Task: estimate the HSE result for FeGa (space group Cmcm) (remark: not the ground state).
Answer: net magnetic moment 1.3 μB per atom

Q: What does MS-PBEl give for beta-TiBr3 (at 1 GPa) (remark: doubtful: the k-mesh, or the interpolation on it, may be too coarse)?
A: The net magnetic moment is 0.0 μB per atom.

Task: estimate the optPBE-vdW result for NiSiGe (space group F-43m) (lattice fixed to that of NiAlGe).
Answer: net magnetic moment 0.0 μB per atom

Task: estimate the GGA-PBEsol result for Na3TiCo2O6 (space group C2/m).
Answer: net magnetic moment 0.1 μB per atom

Task: estimate the optB88-vdW result for hexagonal MnPtGa (space group P63/mmc).
Answer: net magnetic moment 1.2 μB per atom
Measurements on it find a saturation moment per atom of 0.8767 μB (Ni2In type, powder, 4 K, VSM magnetometry).

Q: What does r²SCAN give for AuCoPd2As2 (space group P-4m2)?
A: The net magnetic moment is 0.3 μB per atom.

Task: estimate the HSE result for LiFe2Si (space group Fm-3m).
Answer: net magnetic moment 1.6 μB per atom

Task: estimate the PBEsol+U result for RbCeS2 (space group R-3m).
Answer: net magnetic moment 0.2 μB per atom

Task: estimate the r²SCAN result for BaNiO3 (space group Pm-3m) (remark: doubtful).
Answer: net magnetic moment 0.3 μB per atom

Q: What does HSE give for Ti3AuN (space group Pm-3m) (under biaxial strain of +2% in the (001) plane)?
A: The net magnetic moment is 0.3 μB per atom.

Task: estimate the PBEsol+SOC result for La2GaCoO6 (space group R-3) (lattice fixed to that of La2InGaO6).
Answer: net magnetic moment 0.3 μB per atom

Task: estimate the N12 result for Fe2Sb (space group P4/nmm).
Answer: net magnetic moment 1.3 μB per atom

Task: estimate the LDA result for FeMn4 (space group I4/m) (at 12 GPa).
Answer: net magnetic moment 0.0 μB per atom

Task: estimate the GGA-PBEsol result for CrGeF6 (space group R-3).
Answer: net magnetic moment 0.5 μB per atom

Q: What does WC give for CoPdNi4 (space group F-43m) (remark: doubtful)?
A: The net magnetic moment is 0.8 μB per atom.

Task: estimate the GGA-PBEsol result for Co3PdMn4 (space group Im-3m) (on the lattice of Co3NiMn4).
Answer: net magnetic moment 2.1 μB per atom